First-principles data

formula	symmetry	system	experiment	method	result
YHg2Te (010)	Cmcm, #63	-	-	r²SCAN+rVV10	surface energy 0.67 J/m²
ullmannite-type IrSbSe	-	-	-	r²SCAN	bulk modulus 142 GPa
Ba2Au3	Cmcm, #63	-	-	r²SCAN	formation energy -0.80 eV per atom
HfTa3C2	P-3m1	(0001) surface	-	r²SCAN	surface energy 2.73 J/m²
eta-Fe5Si3	-	-	-	r²SCAN+DMFT at 600 K with a fixed double counting	resistivity's change with a tenth of the assumed scattering rate 13 %; paramagnet's electronic thermal conductivity at 600 K by DMFT 7.4 W/(m K)
Ca2InN	Cmcm, #63	-	superconducting temperature = 0.6 K (from the heat capacity's jump, on a polycrystal)	anisotropic Eliashberg theory in r²SCAN	superconducting temperature by anisotropic Eliashberg theory in r2SCAN 3.9 K
Mg3Rh4Cd (01-18)	R-3m, #166	-	-	r²SCAN	work function 4.39 eV
SrSbF5	Pbcm, #57	-	-	r²SCAN+rVV10	bulk modulus 46 GPa
rocksalt yttrium monoxide	-	-	-	anisotropic Eliashberg theory in PBEsol	superconducting temperature by anisotropic Eliashberg theory 13.9 K
zinc antimonate (ZnSb2O6)	P4_2/mnm, #136	-	-	Boltzmann equation in the hybrid HSE06	share of the lattice thermal conductivity that is tunnelling between modes at 300 K by the Boltzmann equation in HSE06 1.78 %; ratio of the best direction's lattice thermal conductivity to the worst's at 300 K by the Boltzmann equation in HSE06 1.02; lattice thermal conductivity in HSE06 at 300 K in the worst direction 19.68 W/(m K); mean width of the phonons, as a share of their frequency, at 300 K by the Boltzmann equation in HSE06 1.03 %; mean lattice thermal conductivity at 300 K by the Boltzmann equation in HSE06 19.78 W/(m K)
SnGeO4	P3_121, #152	-	-	r²SCAN	density 4.69 g/cm³; energy above competing phases 226 meV/atom; cohesive energy 4.70 eV/atom
BaIn2Sb4	Pmn2_1, #31	-	BaIn2Sb4 (Pnma): band gap = 0.1 eV (approximate)	r²SCAN	computed band gap 0.00 eV